First-principles data

When orthorhombic Al5 Ga1 P6 (C222) is calculated with DFT (PBE), the lattice constant a is 5.509 Å, the b lattice parameter is 16.50 Å and the lattice parameter c is 5.509 Å.
When SnSb2Te4 (R-3m) is calculated with rev-vdW-DF2, the lattice constant a is 4.372 Å, the lattice parameter c is 41.34 Å, the calculated density is 6.352 g/cc, the mean nearest-neighbour distance is 3.086 Å and the mean interlayer d-spacing is 13.78 Å. Measurements on SnSb2Te4 (R-3m) find a = 4.296, c = 41.542 Å (powder X-ray diffraction at room temperature) and a density of 6.493 g/cm³ (trigonal, calculated from lattice parameters).
When a substitutional lead impurity at the aluminum site (Pb(Al)) (site 2 of 2) in trigonal Al2 Ga1 P3 (P3m1) (on 1 of 8 sublattice sites) is calculated with DFT (PBE), the lattice constant a is 3.934 Å, the lattice parameter c is 9.671 Å, the ⟨dNN⟩ (dopant site, 4-fold coordination) is 2.673 Å and the ΔV_atom/V_atom is 3.568 %.
When tetragonal ordered Ta0.5Nb0.5C (P4/mmm) is calculated with DFT (PBEsol), the lattice constant a is 3.146 Å, the lattice parameter c is 4.431 Å, the calculated density is 11.28 g/cc, the mean nearest-neighbour distance is 2.216 Å and the shortest nearest-neighbor distance is 2.216 Å.
When cubic magnesium phosphide (Pn-3m) is calculated with DFT (PBEsol), the lattice constant a is 5.982 Å, the calculated density is 2.092 g/cc, the mean nearest-neighbour distance is 2.590 Å and the average distance d_avg from P to the 6 nearest atoms is 2.590 Å. As measured, it has a = 5.92 Å (diffraction). As measured, Mg3P2 (Ia-3) has a density of 2.055 g/cm³.
We ran PBE+D3(BJ) on a substitutional bromine impurity at the sulfur site (Br(S)) (site 1 of 4) in orthorhombic Mo3 S8 Ta1 (Pmm2) (on 1 of 16 sublattice sites) and found that its lattice constant a is 3.191 Å, its b lattice parameter is 12.10 Å, its lattice parameter c is 5.536 Å, its ⟨dNN⟩ (dopant site, 3-fold coordination) is 2.606 Å and its ΔV_atom/V_atom is 1.493 %.
We ran DFT (PBEsol) on β-NiMn and found that its lattice constant a is 2.874 Å, its calculated density is 7.950 g/cc, its mean nearest-neighbour distance is 2.489 Å and its shortest nearest-neighbor distance is 2.489 Å. In the lab, it shows a = 2.98 Å (diffraction).
We ran PBE+D3(BJ) on hexagonal S4 W1 Zr1 (P-6m2) and found that its lattice constant a is 3.332 Å and its lattice parameter c is 12.07 Å.
We ran DFT (PBEsol) on a substitutional palladium impurity at the rhodium site (Pd(Rh)) in hexagonal Co3 Rh1 (P-6m2) (25% Pd doping) and found that its lattice constant a is 2.555 Å, its lattice parameter c is 8.086 Å, its ⟨dNN⟩ (dopant site, 12-fold coordination) is 2.573 Å and its ΔV_atom/V_atom is 0.379 %.
When Ta3TiC4 (Pm-3m) is calculated with DFT (PBE), the lattice constant a is 4.443 Å.
When a substitutional tin impurity at the zinc site (Sn(Zn)) (site 6 of 7) in trigonal Ag3 Zn7 (P3m1) (14.3% Sn doping) is calculated with DFT (PBE), the lattice constant a is 3.020 Å, the lattice parameter c is 22.10 Å, the ⟨dNN⟩ (dopant site, 12-fold coordination) is 3.066 Å and the ΔV_atom/V_atom is 10.00 %.
When a substitutional boron dopant (B(Si)) in silicon (on 1 of 32 sublattice sites) is calculated with DFT (PBE), the lattice constant a is 5.415 Å, the ⟨dNN⟩ (dopant site, 4-fold coordination) is 2.073 Å and the ΔV_atom/V_atom is -2.933 %.
When filled skutterudite LaRu4P12 is calculated with r2SCAN meta-GGA, the lattice constant a is 8.079 Å. In the lab, it shows a = 8.061 Å (filled skutterudite, 300 K, synchrotron diffraction).
When a (110)-cut slab of indium(III) antimonide (around 9 Å in thickness) is calculated with DFT (PBE), the lattice constant a is 4.692 Å, the b lattice parameter is 6.636 Å, the mean nearest-neighbour distance is 2.852 Å and the z_max − z_min of the atomic positions is 7.615 Å.
When a substitutional fluorine impurity at the oxygen site (F(O)) (next to 1 Si and 2 Ti) in orthorhombic titanium orthosilicate (Cmmm) (12.5% F doping) is calculated with DFT (PBEsol), the lattice constant a is 6.447 Å, the b lattice parameter is 6.286 Å, the lattice parameter c is 2.756 Å, the ⟨dNN⟩ (dopant site, 3-fold coordination) is 2.051 Å and the ΔV_atom/V_atom is 2.212 %.
When tetragonal ordered In0.5Al0.5P (P-4m2) is calculated with r2SCAN meta-GGA, the lattice constant a is 4.016 Å, the lattice parameter c is 11.38 Å, the calculated density is 3.685 g/cc, the mean nearest-neighbour distance is 2.441 Å and the shortest nearest-neighbor distance is 2.388 Å.
When a substitutional indium impurity at the lead site (In(Pb)) in alpha-lead(II) fluoride (25% In doping) is calculated with DFT (PBEsol), the lattice constant a is 6.404 Å, the b lattice parameter is 3.804 Å, the lattice parameter c is 7.516 Å, the ⟨dNN⟩ (dopant site, 7-fold coordination) is 2.376 Å and the ΔV_atom/V_atom is -3.125 %.
When rhombohedral Be1 Mg1 S4 Zn2 (R3m) is calculated with DFT (PBEsol), the lattice constant a is 3.744 Å and the lattice parameter c is 37.06 Å.
When a substitutional silicon impurity at the arsenic site (Si(As)) (site 1 of 2) in TiP-type zirconium monoarsenide (on 1 of 16 sublattice sites) is calculated with DFT (PBEsol), the lattice constant a is 3.778 Å, the lattice parameter c is 12.84 Å, the ⟨dNN⟩ (dopant site, 6-fold coordination) is 2.615 Å and the ΔV_atom/V_atom is -0.125 %.
When a (100)-cut slab of gallium(III) oxide (around 12 Å in thickness) is calculated with DFT-LDA, the lattice constant a is 3.020 Å, the b lattice parameter is 5.759 Å, the mean nearest-neighbour distance is 1.851 Å and the z_max − z_min of the atomic positions is 9.951 Å.
When monoclinic ordered Sn0.5Ge2Si0.5N4 (C2/m) is calculated with r2SCAN meta-GGA, the lattice constant a is 10.13 Å, the b lattice parameter is 5.836 Å and the lattice parameter c is 5.893 Å.
We ran DFT (PBE) on a substitutional arsenic impurity at the phosphorus site (As(P)) in gallium(III) phosphide (on 1 of 16 sublattice sites) and found that its lattice constant a is 5.524 Å, its ⟨dNN⟩ (dopant site, 4-fold coordination) is 2.458 Å and its ΔV_atom/V_atom is 0.791 %.
When Pb substituting for Al (site 1 of 2) in GaAl5N6 (P31m) (1 in 15) is calculated with DFT (PBE), the lattice constant a is 5.503 Å, the lattice parameter c is 5.150 Å, the ⟨dNN⟩ (dopant site, 4-fold coordination) is 2.255 Å and the ΔV_atom/V_atom is 4.062 %.
When Si substituting for C in CaCdC2O6 (R-3) (1 in 8) is calculated with DFT (PBEsol), the lattice constant a is 5.035 Å, the lattice parameter c is 16.45 Å, the ⟨dNN⟩ (dopant site, 3-fold coordination) is 1.575 Å and the ΔV_atom/V_atom is 1.730 %.